{"compound": "Bi3ScO6", "space_group": "R-3", "method": "r2SCAN+rVV10", "volume [Å³ per atom]": 15.8}
{"compound": "SrNiN", "space_group": "P42/mmc", "method": "r2SCAN meta-GGA", "volume [Å³ per atom]": 16.5}
{"compound": "wurtzite MgTe", "space_group": "P63mc", "method": "HSE06+D3", "volume [Å³ per atom]": 32.0, "expt.": "volume 32.42 Å³/atom (diffraction)"}
{"compound": "InAsTe3", "space_group": "P21/m", "method": "r2SCAN+rVV10", "volume [Å³ per atom]": 30.2}
{"compound": "Al2BiP", "space_group": "I-42d", "method": "r2SCAN meta-GGA", "volume [Å³ per atom]": 25.6}
{"compound": "Ba2AuCd5", "space_group": "Cmcm", "method": "r2SCAN meta-GGA", "volume [Å³ per atom]": 28.9}
{"compound": "PdTe5", "space_group": "P-3m1", "method": "r2SCAN meta-GGA", "volume [Å³ per atom]": 28.7}
{"compound": "cubic Laves phase MgCu2", "method": "r2SCAN meta-GGA", "volume [Å³ per atom]": 14.0, "expt.": "volume 14.42 Å³/atom (diffraction)"}
{"compound": "Zn2ZrO4", "space_group": "C2/m", "method": "r2SCAN meta-GGA", "volume [Å³ per atom]": 12.9}
{"compound": "KBePO4", "space_group": "Pna21", "method": "r2SCAN meta-GGA", "volume [Å³ per atom]": 12.5, "expt.": "volume 12.51 Å³/atom (diffraction)"}
{"compound": "Ni4TiGeO8", "space_group": "F-43m", "method": "r2SCAN+U", "volume [Å³ per atom]": 10.2}
{"compound": "γ-Mg2GeO4", "system": "without spin polarization", "method": "r2SCAN meta-GGA", "volume [Å³ per atom]": 10.0, "expt.": "Mg2GeO4 (Fd-3m): volume 10.01 Å³/atom (diffraction)"}